Calculated properties

crystal	space group	system	measured	method	remark	result
Ti4CoNiCu2	P4mm, No. 99	+2.4% (110) biaxial strain	-	SevenNet-l3i5 (machine-learned potential)	-	volume per atom 14 Å^3/atom
A15 Nb3Sb	-	-0.8% (001) biaxial strain	-	SevenNet-l3i5 (machine-learned potential)	-	energy relative to the unstrained structure 2.189 meV per atom; mean in-plane stress σ∥ (positive = tensile) -2.351 GPa
YAg	Pm-3m, No. 221	-	volume 23.52 Å³/atom (diffraction)	DFT-LDA	-	volume per atom 22 Å^3/atom
AuCuSn2	Imm2, No. 44	-	-	optB88-vdW	-	N(E) within ~0.2 eV of EF 0.346 states/eV per atom
Zr5C2N3	R-3m, No. 166	(0001) plane strained biaxially by +2.4%, remaining dimensions unchanged	-	SevenNet-l3i5 (machine-learned potential)	-	energy relative to the unstrained structure 23.76 meV per atom; mean in-plane stress σ∥ (positive = tensile) 11.90 GPa
CsMnTlO3	Cmcm, No. 63	-	-	PBE+U	-	net spin moment 0.0 μB per atom
SbVTe4	Pmn21, No. 31	(001) plane strained biaxially by -3%, remaining dimensions unchanged	-	PBE+D3(BJ)	-	N(E) within ~0.4 eV of EF 0.670 states/eV per atom
WMoGe2Si2	Cmmm, No. 65	+1.5% shear, axes [100] and [010]	-	PET-OMAD-S (machine-learned potential)	-	energy relative to the unstrained structure 1.417 meV per atom; shear stress τ 2.185 GPa
WMoCo6	P-6m2	+2% uniaxial strain along [0001]	-	MS2	-	net spin moment 0.5 μB per atom
ordered Hf0.25Ti0.75Si2	Amm2, No. 38	-2% (100) biaxial strain	-	DFT (PBE)	-	volume per atom 14 Å^3/atom
Mn3Ge	Pm-3m, No. 221	-	-	r2SCAN meta-GGA	doubtful	energy per atom referenced to the P63/mmc structure 10.70 meV per atom
scheelite-type PbWO4	I41/a, No. 88	at a pressure of 6 GPa	PbWO4 (I41/a) at ambient pressure: band gap 4.7 eV (thermoluminescence and photocurrent)	HSE06@PBE	-	theoretical Eg (direct) 4.385 eV
SnTe2	Fd-3m, No. 227	-	-	r2SCAN meta-GGA	-	N(E) within ~0.4 eV of EF 0.571 states/eV per atom
Ti2P	P-62m, No. 189	-	-	AM05	doubtful: it includes the strain energy of another functional's geometry	formation enthalpy -1.2 eV/atom
ordered Zr0.5Ti0.5Se2	P-3m1, No. 164	-	-	DFT-LDA	-	second-order elastic constant C33 67.85 GPa; second-order elastic constant C44 20.09 GPa; polycrystalline Poisson's ratio ν (Hill average) 0.224
AgCoO2	R-3m, No. 166	cell parameters taken from NaCoO2	-	DFT (PBEsol)	-	theoretical Eg 0.2 eV
ordered Sc0.5Ga0.5N	R-3m, No. 166	-	-	GW (G0W0 from PBE)	-	theoretical Eg 2.6 eV
cubic ZnS	-	-	band gap 3.6 eV (sphalerite)	r2SCAN+D3(BJ)	-	theoretical Eg 2.8 eV
ordered TiCl1.5I1.5	Amm2, No. 38	under uniaxial strain of -1% in the [100] direction	-	optB88-vdW	doubtful	N(E) within ~0.2 eV of EF 0.546 states/eV per atom
Dy2Co3Cu9Si7	P-6, No. 174	-	-	DFT (PBE)	-	lattice constant a 9.307 angstrom; c-axis lattice parameter 3.799 angstrom
TlGaZr2O6	Amm2, No. 38	-	-	DFT (PBEsol)	-	theoretical Eg (direct) 2.270 eV
ordered AlSb0.25P0.75	P-43m, No. 215	-	-	PET-OMAD-S (machine-learned potential)	-	volume per atom 22 Å^3/atom
CdZnW2O8	P2, No. 3	-	-	HSE06@PBE	-	theoretical Eg 4.7 eV
Mg2SiGeO6	R3, No. 146	-	-	DFT (PBE)	without LO-TO splitting	highest-frequency Γ mode without LO–TO splitting 745 cm^-1